Relaxed structures from a DFT study of interstitial Mn in ZrO2 (Pca21)

They can include metastable forms and reference structures, such as a clean host or a free molecule. Learned potentials proposed many of the starting structures, and made any amorphous part.

A periodic cell (MnO64Zr32, charge +5, net moment 2 μB), relaxed in DD-RSH-CAM:
97
Lattice="10.5722 0 0 5.2861 -10.1442 0 5.2861 0 -10.1948" pbc="T T T"
Zr 13.305 -6.03 -10.177
Zr 16.035 -3.895 -10.186
Zr 10.75 -3.809 -10.171
Zr 16.587 -8.9 -10.056
Zr 18.719 -6.188 -10.142
Zr 7.99 -1.427 -10.138
Zr 13.486 -1.272 -10.126
Mn 13.848 -8.768 -9.971
O 12.571 -9.813 -9.137
O 20.335 -10.126 -8.859
O 15.031 -9.784 -8.93
O 17.37 -5.079 -8.868
O 14.703 -5.008 -8.901
O 9.398 -4.816 -8.862
O 17.71 -10.131 -8.838
O 12.015 -5.172 -8.843
O 6.25 -2.551 -8.675
O 13.712 -7.462 -8.639
O 8.843 -7.333 -8.499
O 11.412 -2.715 -8.491
O 16.841 -7.712 -8.397
O 14.088 -2.355 -8.438
O 8.761 -2.157 -8.426
O 11.305 -7.84 -8.348
Zr 15.767 -6.218 -7.581
Zr 7.803 -3.788 -7.607
Zr 10.482 -1.186 -7.581
Zr 10.326 -6.111 -7.55
Zr 13.047 -3.842 -7.548
Zr 5.146 -1.331 -7.475
Zr 18.494 -8.786 -7.389
Zr 13.145 -8.824 -7.205
O 6.446 -0.048 -6.437
O 9.089 -10.064 -6.25
O 14.39 -10.094 -6.29
O 6.421 -5.2 -6.325
O 11.7 -5.191 -6.294
O 14.378 -4.965 -6.333
O 9.04 -4.931 -6.318
O 11.716 -0.075 -6.346
O 14.846 -7.524 -6.181
O 9.64 -7.427 -5.992
O 7.008 -2.73 -6.007
O 9.748 -2.316 -5.964
O 12.378 -2.791 -5.916
O 4.426 -2.334 -5.857
O 17.611 -7.833 -5.793
O 12.296 -7.828 -5.722
Zr 15.95 -8.962 -5.06
Zr 10.636 -8.969 -5.018
Zr 8.061 -6.258 -4.989
Zr 13.342 -6.22 -5.022
Zr 5.403 -3.898 -5.021
Zr 10.674 -3.849 -5.025
Zr 8.053 -1.27 -5.047
Zr 13.319 -1.253 -5.018
O 6.704 -0.179 -3.854
O 14.634 -10.026 -3.777
O 12 -5.278 -3.755
O 6.733 -5.204 -3.772
O 9.402 -4.981 -3.786
O 14.646 -4.943 -3.794
O 11.969 -0.171 -3.838
O 9.338 -10.009 -3.7
O 14.033 -7.367 -3.431
O 11.356 -2.826 -3.377
O 8.712 -2.324 -3.424
O 11.293 -7.963 -3.265
O 6.035 -7.916 -3.308
O 8.7 -7.347 -3.309
O 6.057 -2.809 -3.335
O 3.409 -2.271 -3.319
Zr 7.717 -9 -2.639
Zr 13.086 -8.995 -2.602
Zr 13.058 -3.916 -2.556
Zr 5.119 -6.278 -2.505
Zr 10.453 -6.305 -2.521
Zr 7.785 -3.871 -2.52
Zr 5.146 -1.223 -2.5
Zr 10.409 -1.22 -2.532
O 9.15 -4.96 -1.266
O 1.092 -0.154 -1.289
O 6.522 -0.178 -1.254
O 14.382 -9.986 -1.208
O 11.735 -5.284 -1.205
O 6.489 -5.214 -1.223
O 3.839 -4.902 -1.242
O 8.877 -9.974 -1.126
O 12.62 -7.803 -0.892
O 12.412 -2.9 -0.89
O 9.803 -2.303 -0.856
O 4.624 -7.276 -0.78
O 7.193 -2.845 -0.787
O 4.492 -2.209 -0.773
O 7.272 -7.898 -0.74
O 9.787 -7.559 -0.551
Zr 5.386 -8.996 -0.043

A periodic cell (MnO64Zr32, net moment 3 μB), relaxed in DD-RSH-CAM with forces of up to 0.13 eV/Å left:
97
Lattice="10.5722 0 0 5.2861 -10.1442 0 5.2861 0 -10.1948" pbc="T T T"
Zr 10.717 -8.933 -10.156
Zr 10.722 -3.85 -10.168
Zr 13.406 -1.19 -10.185
Zr 16.297 -8.961 -10.123
Zr 8.08 -1.301 -10.138
Mn 13.824 -8.612 -9.984
O 14.716 -10.058 -8.903
O 19.973 -9.978 -8.905
O 12.019 -5.185 -8.907
O 17.304 -5.239 -8.927
O 9.39 -4.92 -8.917
O 14.658 -4.852 -8.939
O 6.706 -0.265 -8.915
O 12.113 -0.197 -8.848
O 11.256 -7.932 -8.383
O 16.653 -7.916 -8.368
O 8.661 -7.295 -8.437
O 13.926 -7.228 -8.447
O 6.034 -2.873 -8.416
O 11.309 -2.837 -8.408
O 8.679 -2.295 -8.423
O 13.965 -2.221 -8.4
Zr 15.667 -6.267 -7.669
Zr 5.138 -1.201 -7.654
Zr 18.391 -8.943 -7.59
Zr 10.404 -6.274 -7.628
Zr 7.754 -3.919 -7.622
Zr 13.048 -3.845 -7.613
Zr 10.427 -1.192 -7.613
Zr 12.998 -8.984 -7.533
O 9.123 -10.009 -6.351
O 6.447 -5.245 -6.366
O 11.738 -5.22 -6.367
O 9.094 -4.933 -6.361
O 14.395 -4.919 -6.382
O 11.759 -0.16 -6.354
O 14.416 -10.025 -6.326
O 6.45 -0.167 -6.341
O 9.799 -7.314 -5.883
O 15.094 -7.324 -5.927
O 7.195 -2.859 -5.859
O 12.473 -2.847 -5.859
O 4.551 -2.244 -5.873
O 9.831 -2.25 -5.859
O 7.199 -7.941 -5.824
O 12.417 -7.881 -5.794
Zr 15.996 -8.956 -5.118
Zr 10.717 -8.94 -5.07
Zr 8.083 -6.27 -5.077
Zr 13.379 -6.256 -5.096
Zr 5.44 -3.884 -5.095
Zr 10.719 -3.892 -5.074
Zr 8.089 -1.209 -5.071
Zr 13.388 -1.214 -5.095
O 9.363 -9.981 -3.81
O 14.678 -9.981 -3.804
O 6.747 -5.216 -3.814
O 12.042 -5.23 -3.828
O 9.392 -4.931 -3.82
O 14.687 -4.918 -3.822
O 6.739 -0.15 -3.826
O 12.012 -0.181 -3.84
O 6.016 -7.914 -3.361
O 11.297 -7.934 -3.292
O 8.67 -7.305 -3.325
O 13.979 -7.293 -3.346
O 6.018 -2.816 -3.322
O 11.303 -2.846 -3.308
O 3.382 -2.231 -3.328
O 8.674 -2.203 -3.305
Zr 7.727 -8.968 -2.636
Zr 13.088 -8.953 -2.574
Zr 13.059 -3.893 -2.574
Zr 7.749 -3.831 -2.569
Zr 5.139 -6.271 -2.534
Zr 10.415 -6.29 -2.513
Zr 5.116 -1.168 -2.526
Zr 10.433 -1.167 -2.525
O 9.044 -10.012 -1.282
O 14.411 -9.957 -1.259
O 6.471 -5.163 -1.279
O 11.762 -5.21 -1.282
O 3.833 -4.894 -1.282
O 9.142 -4.803 -1.306
O 6.545 -0.21 -1.288
O 1.176 -0.079 -1.28
O 7.142 -7.767 -0.869
O 12.553 -7.847 -0.861
O 4.571 -7.266 -0.771
O 1.911 -2.857 -0.797
O 4.562 -2.22 -0.774
O 9.83 -7.217 -0.734
O 7.22 -2.852 -0.746
O 9.879 -2.178 -0.744
Zr 13.397 -6.232 -0.004
Zr 8.075 -6.012 -0.033
Zr 10.75 -3.863 -0.004

A periodic cell (MnO64Zr32, charge +2, net moment 3 μB), relaxed in DD-RSH-CAM with forces of up to 0.12 eV/Å left:
97
Lattice="10.5722 0 0 5.2861 -10.1442 0 5.2861 0 -10.1948" pbc="T T T"
Zr 18.71 -6.212 -10.176
Zr 10.748 -3.855 -10.177
Zr 13.426 -1.223 -10.167
Zr 10.708 -8.938 -10.139
Zr 16.348 -8.909 -10.121
Zr 8.058 -1.361 -10.112
Mn 13.858 -8.764 -9.979
O 14.901 -10.022 -8.98
O 20.091 -10.029 -8.866
O 12.051 -5.181 -8.902
O 17.335 -5.193 -8.91
O 14.686 -4.959 -8.912
O 9.409 -4.895 -8.9
O 12.232 -0.085 -8.879
O 6.944 -0.021 -8.918
O 13.893 -7.447 -8.568
O 6.102 -2.764 -8.499
O 16.683 -7.863 -8.376
O 8.689 -7.295 -8.436
O 11.347 -2.789 -8.447
O 8.704 -2.253 -8.4
O 14.002 -2.267 -8.413
O 11.287 -7.888 -8.35
Zr 10.393 -6.257 -7.608
Zr 15.716 -6.263 -7.627
Zr 7.777 -3.894 -7.612
Zr 13.047 -3.851 -7.599
Zr 5.143 -1.234 -7.59
Zr 10.443 -1.195 -7.608
Zr 18.421 -8.907 -7.539
Zr 12.954 -8.873 -7.365
O 14.352 -10.019 -6.355
O 6.434 -5.233 -6.371
O 14.391 -4.922 -6.362
O 11.719 -0.129 -6.364
O 9.081 -10.016 -6.295
O 11.736 -5.221 -6.345
O 9.082 -4.924 -6.339
O 6.404 -0.116 -6.33
O 15.003 -7.368 -5.988
O 9.764 -7.338 -5.886
O 7.146 -2.831 -5.891
O 12.442 -2.838 -5.875
O 4.516 -2.257 -5.876
O 9.813 -2.242 -5.869
O 7.142 -7.906 -5.817
O 12.374 -7.876 -5.741
Zr 15.971 -8.953 -5.104
Zr 13.366 -6.213 -5.051
Zr 5.428 -3.883 -5.08
Zr 10.694 -3.882 -5.058
Zr 8.069 -1.222 -5.062
Zr 13.346 -1.23 -5.062
Zr 10.645 -8.95 -4.999
Zr 8.079 -6.265 -5.049
O 14.648 -9.979 -3.805
O 6.721 -5.217 -3.811
O 12.012 -5.235 -3.805
O 9.37 -4.933 -3.797
O 14.654 -4.916 -3.822
O 6.715 -0.169 -3.812
O 11.982 -0.182 -3.839
O 9.339 -10 -3.749
O 6.004 -7.913 -3.338
O 11.292 -7.945 -3.258
O 8.673 -7.327 -3.326
O 13.972 -7.295 -3.339
O 6.014 -2.828 -3.321
O 11.305 -2.843 -3.319
O 3.382 -2.244 -3.323
O 8.663 -2.229 -3.333
Zr 7.701 -8.98 -2.635
Zr 13.082 -8.973 -2.574
Zr 7.763 -3.86 -2.559
Zr 13.042 -3.897 -2.558
Zr 5.122 -6.264 -2.53
Zr 10.414 -6.294 -2.505
Zr 5.122 -1.21 -2.509
Zr 10.409 -1.179 -2.521
O 6.497 -5.206 -1.265
O 11.769 -5.237 -1.26
O 3.853 -4.891 -1.272
O 9.142 -4.856 -1.272
O 6.492 -0.173 -1.261
O 1.104 -0.093 -1.272
O 8.934 -9.988 -1.221
O 14.38 -9.977 -1.236
O 12.599 -7.865 -0.816
O 7.245 -7.845 -0.791
O 4.617 -7.263 -0.755
O 12.462 -2.875 -0.811
O 7.2 -2.845 -0.779
O 4.539 -2.216 -0.765
O 9.856 -2.225 -0.772
O 9.873 -7.288 -0.724
Zr 8.07 -6.068 -0.025
Zr 10.745 -3.888 0.001

A periodic cell (MnO64Zr32, charge +2, net moment 5 μB), relaxed in DD-RSH-CAM with forces of up to 0.16 eV/Å left:
97
Lattice="10.5722 0 0 5.2861 -10.1442 0 5.2861 0 -10.1948" pbc="T T T"
Zr 18.7 -6.201 -10.175
Zr 10.744 -3.853 -10.172
Zr 16.036 -3.882 -10.193
Zr 13.454 -1.235 -10.164
Zr 10.696 -8.929 -10.147
Zr 16.414 -8.926 -10.118
Zr 8.104 -1.377 -10.117
Mn 13.751 -8.767 -9.978
O 14.999 -10.096 -9.027
O 12.365 -10.04 -8.996
O 20.16 -10.061 -8.868
O 12.036 -5.173 -8.893
O 17.326 -5.184 -8.896
O 9.402 -4.895 -8.896
O 14.681 -4.916 -8.911
O 12.304 -0.045 -8.894
O 13.908 -7.33 -8.473
O 6.126 -2.725 -8.526
O 11.304 -7.865 -8.35
O 16.691 -7.858 -8.374
O 8.702 -7.302 -8.449
O 11.366 -2.786 -8.45
O 8.717 -2.265 -8.395
O 14.007 -2.27 -8.4
Zr 10.39 -6.251 -7.606
Zr 15.689 -6.26 -7.634
Zr 7.771 -3.893 -7.603
Zr 13.048 -3.857 -7.591
Zr 5.13 -1.265 -7.551
Zr 10.456 -1.213 -7.603
Zr 18.439 -8.883 -7.517
Zr 12.988 -8.802 -7.326
O 14.36 -10.022 -6.374
O 6.434 -5.235 -6.352
O 14.393 -4.922 -6.35
O 6.416 -0.094 -6.366
O 11.732 -0.135 -6.368
O 9.086 -10.03 -6.304
O 11.733 -5.225 -6.338
O 9.077 -4.921 -6.33
O 14.977 -7.386 -5.988
O 9.744 -7.352 -5.899
O 7.117 -2.814 -5.909
O 12.425 -2.84 -5.878
O 4.499 -2.27 -5.865
O 9.797 -2.25 -5.862
O 7.136 -7.905 -5.815
O 12.36 -7.865 -5.694
Zr 15.971 -8.958 -5.114
Zr 5.43 -3.894 -5.052
Zr 8.068 -1.221 -5.075
Zr 13.332 -1.232 -5.064
Zr 10.638 -8.96 -5.012
Zr 8.071 -6.261 -5.04
Zr 13.372 -6.205 -5.033
Zr 10.69 -3.886 -5.05
O 9.322 -10.004 -3.786
O 14.638 -9.984 -3.821
O 6.73 -5.217 -3.797
O 12.005 -5.244 -3.789
O 9.376 -4.947 -3.788
O 14.661 -4.935 -3.806
O 6.701 -0.173 -3.829
O 11.972 -0.187 -3.844
O 5.988 -7.917 -3.369
O 8.666 -7.329 -3.318
O 13.964 -7.301 -3.326
O 6.014 -2.835 -3.313
O 11.301 -2.844 -3.321
O 3.374 -2.257 -3.336
O 8.658 -2.227 -3.342
O 11.272 -7.965 -3.238
Zr 7.691 -8.988 -2.635
Zr 13.076 -8.981 -2.588
Zr 13.042 -3.894 -2.551
Zr 5.131 -6.285 -2.508
Zr 10.404 -6.308 -2.496
Zr 7.754 -3.846 -2.546
Zr 5.096 -1.189 -2.514
Zr 10.406 -1.178 -2.531
O 8.962 -10.07 -1.305
O 6.476 -5.18 -1.257
O 3.835 -4.897 -1.267
O 9.133 -4.893 -1.27
O 6.51 -0.188 -1.268
O 1.094 -0.071 -1.289
O 14.379 -9.975 -1.242
O 11.752 -5.253 -1.244
O 7.153 -7.772 -0.86
O 12.596 -7.871 -0.822
O 12.467 -2.879 -0.817
O 7.22 -2.848 -0.762
O 4.546 -2.248 -0.782
O 9.859 -2.237 -0.794
O 9.847 -7.365 -0.675
O 4.577 -7.256 -0.748
Zr 8.049 -6.054 -0.006

A periodic cell (MnO64Zr32, charge +3, net moment 4 μB), relaxed in HSE06 with forces of up to 0.12 eV/Å left:
97
Lattice="10.5722 0 0 5.2861 -10.1442 0 5.2861 0 -10.1948" pbc="T T T"
Zr 18.724 -6.172 -10.18
Zr 10.751 -3.844 -10.188
Zr 13.437 -1.233 -10.162
Zr 10.688 -8.933 -10.112
Zr 16.471 -8.867 -10.138
Zr 8.024 -1.389 -10.112
Mn 13.809 -8.797 -9.969
O 12.352 -10.013 -8.998
O 14.939 -9.933 -9.018
O 12.032 -5.179 -8.898
O 17.329 -5.163 -8.898
O 9.395 -4.863 -8.896
O 14.674 -4.941 -8.906
O 12.254 -0.06 -8.867
O 20.121 -10.038 -8.826
O 13.892 -7.432 -8.607
O 6.155 -2.678 -8.563
O 8.714 -7.307 -8.489
O 16.733 -7.832 -8.379
O 11.361 -2.776 -8.449
O 14.013 -2.284 -8.402
O 8.715 -2.207 -8.385
O 11.3 -7.871 -8.318
Zr 15.723 -6.251 -7.639
Zr 10.389 -6.25 -7.617
Zr 7.791 -3.873 -7.613
Zr 13.042 -3.863 -7.593
Zr 10.461 -1.174 -7.629
Zr 18.463 -8.873 -7.497
Zr 5.114 -1.272 -7.53
Zr 13.002 -8.793 -7.296
O 14.369 -10.038 -6.372
O 6.446 -5.255 -6.36
O 14.413 -4.931 -6.362
O 6.428 -0.103 -6.368
O 9.078 -10.046 -6.264
O 11.74 -5.242 -6.342
O 9.082 -4.923 -6.334
O 11.727 -0.148 -6.348
O 14.903 -7.44 -6.083
O 9.696 -7.393 -5.941
O 12.443 -2.868 -5.857
O 7.113 -2.828 -5.914
O 9.81 -2.253 -5.896
O 17.672 -7.905 -5.81
O 4.497 -2.276 -5.843
O 12.325 -7.864 -5.673
Zr 15.957 -8.964 -5.115
Zr 5.425 -3.907 -5.066
Zr 10.681 -3.886 -5.067
Zr 8.068 -1.233 -5.089
Zr 10.622 -8.972 -5.004
Zr 8.069 -6.264 -5.047
Zr 13.36 -6.201 -5.046
Zr 13.314 -1.248 -5.04
O 14.625 -9.987 -3.819
O 11.982 -5.272 -3.793
O 6.71 -5.224 -3.808
O 9.364 -4.952 -3.8
O 14.633 -4.918 -3.817
O 6.692 -0.203 -3.83
O 11.949 -0.193 -3.832
O 9.313 -10.006 -3.728
O 13.98 -7.311 -3.365
O 8.661 -2.24 -3.355
O 5.995 -7.918 -3.338
O 8.663 -7.33 -3.312
O 6.005 -2.846 -3.302
O 11.3 -2.849 -3.331
O 3.37 -2.241 -3.292
O 11.267 -7.987 -3.229
Zr 7.689 -8.992 -2.642
Zr 13.086 -8.995 -2.609
Zr 7.766 -3.86 -2.561
Zr 13.028 -3.907 -2.573
Zr 5.12 -6.265 -2.53
Zr 10.422 -6.306 -2.511
Zr 5.117 -1.218 -2.507
Zr 10.402 -1.183 -2.523
O 11.777 -5.259 -1.251
O 6.511 -5.223 -1.264
O 3.867 -4.865 -1.275
O 9.162 -4.871 -1.28
O 6.517 -0.186 -1.258
O 1.093 -0.109 -1.261
O 8.924 -9.964 -1.203
O 14.379 -9.965 -1.228
O 12.64 -7.842 -0.852
O 7.264 -7.867 -0.753
O 7.205 -2.853 -0.773
O 12.445 -2.893 -0.837
O 9.841 -2.236 -0.785
O 9.885 -7.334 -0.675
O 4.64 -7.237 -0.75
O 4.529 -2.193 -0.74
Zr 8.073 -6.042 -0.018
Zr 10.747 -3.887 -0.008

A periodic cell (MnO64Zr32, charge +1, net moment 4 μB), relaxed in HSE06:
97
Lattice="10.5722 0 0 5.2861 -10.1442 0 5.2861 0 -10.1948" pbc="T T T"
Zr 16.265 -8.961 -10.165
Zr 10.711 -8.935 -10.179
Zr 10.729 -3.857 -10.194
Zr 8.101 -1.278 -10.15
Mn 13.806 -8.633 -9.997
O 14.782 -10.058 -8.952
O 20.009 -9.984 -8.906
O 12.007 -5.212 -8.916
O 17.293 -5.233 -8.924
O 9.371 -4.891 -8.921
O 14.649 -4.883 -8.931
O 12.138 -0.153 -8.894
O 6.811 -0.127 -8.887
O 11.278 -7.922 -8.368
O 16.634 -7.915 -8.38
O 8.663 -7.278 -8.42
O 13.893 -7.3 -8.41
O 6.05 -2.833 -8.436
O 11.316 -2.841 -8.41
O 8.675 -2.254 -8.395
O 13.967 -2.218 -8.39
Zr 15.688 -6.263 -7.663
Zr 18.393 -8.934 -7.601
Zr 10.397 -6.248 -7.643
Zr 7.763 -3.906 -7.638
Zr 13.051 -3.862 -7.63
Zr 5.139 -1.202 -7.641
Zr 10.435 -1.203 -7.627
Zr 12.966 -8.923 -7.448
O 9.121 -9.994 -6.351
O 14.387 -9.999 -6.363
O 6.469 -5.257 -6.375
O 11.77 -5.248 -6.366
O 9.12 -4.907 -6.365
O 14.419 -4.902 -6.38
O 11.759 -0.167 -6.372
O 6.448 -0.153 -6.331
O 9.817 -7.298 -5.87
O 15.085 -7.315 -5.914
O 7.192 -2.867 -5.856
O 12.476 -2.868 -5.856
O 4.556 -2.225 -5.866
O 7.198 -7.946 -5.82
O 12.437 -7.917 -5.759
O 9.839 -2.22 -5.839
Zr 15.994 -8.958 -5.125
Zr 8.084 -6.26 -5.088
Zr 13.388 -6.223 -5.082
Zr 5.442 -3.889 -5.1
Zr 10.719 -3.892 -5.086
Zr 8.081 -1.213 -5.076
Zr 13.373 -1.218 -5.104
Zr 10.675 -8.949 -5.048
O 9.332 -9.979 -3.816
O 14.65 -9.971 -3.825
O 6.723 -5.237 -3.824
O 12.007 -5.249 -3.82
O 9.365 -4.914 -3.824
O 14.659 -4.91 -3.829
O 6.708 -0.17 -3.823
O 11.985 -0.2 -3.843
O 5.995 -7.935 -3.356
O 11.278 -7.951 -3.264
O 8.661 -7.295 -3.313
O 13.956 -7.279 -3.322
O 11.291 -2.864 -3.299
O 6.009 -2.847 -3.311
O 3.374 -2.223 -3.321
O 8.659 -2.192 -3.294
Zr 7.716 -8.977 -2.646
Zr 13.078 -8.965 -2.581
Zr 13.05 -3.89 -2.569
Zr 7.752 -3.849 -2.576
Zr 5.133 -6.271 -2.541
Zr 10.407 -6.275 -2.532
Zr 5.118 -1.177 -2.543
Zr 10.425 -1.172 -2.54
O 9.079 -9.992 -1.302
O 14.43 -9.95 -1.268
O 6.486 -5.182 -1.288
O 11.776 -5.24 -1.275
O 3.851 -4.883 -1.285
O 9.156 -4.826 -1.302
O 6.55 -0.213 -1.288
O 1.19 -0.112 -1.267
O 7.124 -7.782 -0.881
O 12.563 -7.889 -0.816
O 1.925 -2.872 -0.782
O 4.572 -2.204 -0.765
O 4.573 -7.252 -0.749
O 9.836 -7.252 -0.703
O 7.231 -2.869 -0.739
O 9.886 -2.183 -0.745
Zr 13.396 -6.225 -0.008
Zr 8.07 -6.052 -0.046
Zr 10.754 -3.872 -0.011
Zr 8.135 -1.201 -0.002

A periodic cell (MnO64Zr32, net moment 3 μB), relaxed in HSE06 with forces of up to 0.14 eV/Å left:
97
Lattice="10.5722 0 0 5.2861 -10.1442 0 5.2861 0 -10.1948" pbc="T T T"
Zr 18.691 -6.237 -10.191
Zr 16.048 -3.872 -10.189
Zr 10.715 -3.84 -10.175
Zr 8.078 -1.23 -10.157
Zr 13.421 -1.178 -10.193
Zr 16.242 -8.966 -10.15
Zr 10.785 -8.939 -10.132
Mn 13.811 -8.55 -10.046
O 14.668 -10.013 -8.924
O 19.93 -9.955 -8.906
O 17.281 -5.268 -8.923
O 11.988 -5.22 -8.906
O 9.36 -4.894 -8.912
O 14.628 -4.854 -8.929
O 12.062 -0.202 -8.882
O 6.626 -0.363 -8.847
O 16.622 -7.95 -8.354
O 8.64 -7.265 -8.378
O 13.909 -7.257 -8.412
O 11.286 -2.864 -8.365
O 8.65 -2.249 -8.38
O 13.933 -2.207 -8.367
O 11.237 -7.967 -8.329
O 5.985 -2.938 -8.341
Zr 15.669 -6.268 -7.669
Zr 12.969 -9.018 -7.598
Zr 18.384 -8.962 -7.609
Zr 10.393 -6.253 -7.625
Zr 7.75 -3.91 -7.631
Zr 13.039 -3.868 -7.615
Zr 5.102 -1.214 -7.637
Zr 10.411 -1.19 -7.626
O 9.14 -10.001 -6.354
O 14.416 -10.001 -6.359
O 6.479 -5.276 -6.364
O 11.766 -5.244 -6.358
O 9.125 -4.913 -6.361
O 14.417 -4.911 -6.374
O 11.777 -0.185 -6.366
O 6.47 -0.197 -6.323
O 15.128 -7.293 -5.883
O 7.229 -7.972 -5.797
O 12.468 -7.927 -5.794
O 9.833 -7.289 -5.845
O 7.217 -2.891 -5.812
O 12.492 -2.879 -5.821
O 4.557 -2.236 -5.814
O 9.852 -2.218 -5.827
Zr 16.001 -8.965 -5.135
Zr 10.737 -8.946 -5.075
Zr 8.089 -6.264 -5.086
Zr 13.383 -6.266 -5.094
Zr 5.449 -3.907 -5.092
Zr 10.723 -3.895 -5.076
Zr 8.091 -1.2 -5.082
Zr 13.388 -1.213 -5.091
O 9.349 -9.968 -3.823
O 14.659 -9.968 -3.823
O 6.73 -5.244 -3.808
O 12.02 -5.249 -3.819
O 9.367 -4.906 -3.819
O 14.667 -4.907 -3.81
O 6.725 -0.17 -3.812
O 11.989 -0.201 -3.834
O 6.001 -7.94 -3.348
O 11.299 -7.943 -3.27
O 8.672 -7.282 -3.3
O 13.965 -7.277 -3.302
O 11.29 -2.871 -3.273
O 6.004 -2.845 -3.286
O 3.365 -2.201 -3.278
O 8.664 -2.178 -3.267
Zr 7.735 -8.964 -2.661
Zr 13.093 -8.967 -2.565
Zr 13.054 -3.894 -2.555
Zr 7.748 -3.838 -2.571
Zr 5.143 -6.276 -2.521
Zr 10.42 -6.269 -2.534
Zr 5.124 -1.163 -2.537
Zr 10.43 -1.166 -2.529
O 9.124 -9.951 -1.295
O 14.458 -9.959 -1.278
O 6.483 -5.159 -1.277
O 11.79 -5.237 -1.275
O 3.856 -4.878 -1.27
O 9.168 -4.795 -1.304
O 6.571 -0.214 -1.281
O 1.248 -0.119 -1.261
O 7.132 -7.741 -0.904
O 12.562 -7.9 -0.797
O 4.584 -7.254 -0.721
O 9.858 -7.206 -0.701
O 1.928 -2.874 -0.74
O 7.232 -2.866 -0.709
O 4.575 -2.172 -0.736
O 9.897 -2.165 -0.707
Zr 8.076 -6.006 -0.038

A periodic cell (MnO64Zr32, charge -1, net moment 2 μB), relaxed in HSE06 with forces of up to 0.19 eV/Å left:
97
Lattice="10.5722 0 0 5.2861 -10.1442 0 5.2861 0 -10.1948" pbc="T T T"
Zr 16.178 -8.977 -10.175
Zr 18.688 -6.255 -10.189
Zr 13.369 -6.071 -10.192
Zr 16.052 -3.867 -10.188
Zr 10.712 -3.838 -10.174
Zr 8.076 -1.143 -10.158
Zr 10.858 -8.95 -10.109
Mn 13.711 -8.522 -10.097
O 14.642 -9.974 -8.923
O 19.913 -9.954 -8.912
O 17.28 -5.271 -8.918
O 11.97 -5.228 -8.883
O 9.349 -4.88 -8.907
O 14.631 -4.851 -8.912
O 12.034 -0.205 -8.897
O 6.592 -0.401 -8.801
O 16.606 -7.948 -8.368
O 8.636 -7.255 -8.364
O 13.919 -7.265 -8.401
O 11.279 -2.865 -8.356
O 8.645 -2.224 -8.365
O 13.919 -2.205 -8.365
O 11.244 -7.958 -8.306
O 5.97 -2.954 -8.323
Zr 15.675 -6.268 -7.661
Zr 12.972 -9.019 -7.628
Zr 18.369 -8.967 -7.639
Zr 10.389 -6.237 -7.626
Zr 7.744 -3.894 -7.637
Zr 13.038 -3.875 -7.615
Zr 5.083 -1.217 -7.626
Zr 10.398 -1.189 -7.634
O 9.131 -9.995 -6.361
O 14.411 -9.997 -6.371
O 6.481 -5.272 -6.356
O 9.127 -4.903 -6.361
O 14.413 -4.912 -6.362
O 11.778 -0.188 -6.378
O 11.767 -5.244 -6.345
O 6.47 -0.185 -6.315
O 15.136 -7.29 -5.874
O 7.231 -7.963 -5.834
O 12.492 -7.93 -5.798
O 9.85 -7.278 -5.842
O 7.221 -2.888 -5.81
O 12.498 -2.876 -5.819
O 4.562 -2.237 -5.8
O 9.862 -2.209 -5.822
Zr 16.013 -8.965 -5.141
Zr 10.746 -8.941 -5.076
Zr 8.092 -6.266 -5.098
Zr 13.396 -6.269 -5.074
Zr 5.455 -3.912 -5.077
Zr 10.735 -3.886 -5.072
Zr 8.091 -1.194 -5.085
Zr 13.39 -1.205 -5.087
O 9.378 -9.985 -3.843
O 14.668 -9.972 -3.835
O 6.757 -5.246 -3.798
O 12.034 -5.239 -3.808
O 9.38 -4.904 -3.822
O 14.695 -4.921 -3.792
O 6.738 -0.168 -3.809
O 12 -0.196 -3.838
O 6 -7.932 -3.398
O 11.312 -7.937 -3.278
O 8.691 -7.291 -3.338
O 13.967 -7.28 -3.281
O 6.014 -2.851 -3.285
O 11.293 -2.87 -3.27
O 3.369 -2.206 -3.276
O 8.663 -2.186 -3.273
Zr 13.097 -8.97 -2.553
Zr 7.746 -8.944 -2.634
Zr 5.168 -6.3 -2.491
Zr 10.42 -6.262 -2.541
Zr 13.062 -3.883 -2.526
Zr 7.764 -3.849 -2.544
Zr 5.131 -1.17 -2.54
Zr 10.429 -1.166 -2.536
O 9.169 -9.95 -1.314
O 14.458 -9.977 -1.294
O 11.792 -5.247 -1.266
O 6.472 -5.141 -1.268
O 3.851 -4.885 -1.257
O 9.18 -4.823 -1.298
O 1.255 -0.152 -1.281
O 6.567 -0.212 -1.287
O 7.082 -7.72 -1.022
O 12.551 -7.92 -0.781
O 9.851 -7.253 -0.75
O 4.575 -7.258 -0.7
O 1.92 -2.862 -0.729
O 7.23 -2.857 -0.707
O 4.568 -2.177 -0.735
O 9.886 -2.176 -0.713
Zr 8.133 -1.167 -0.004
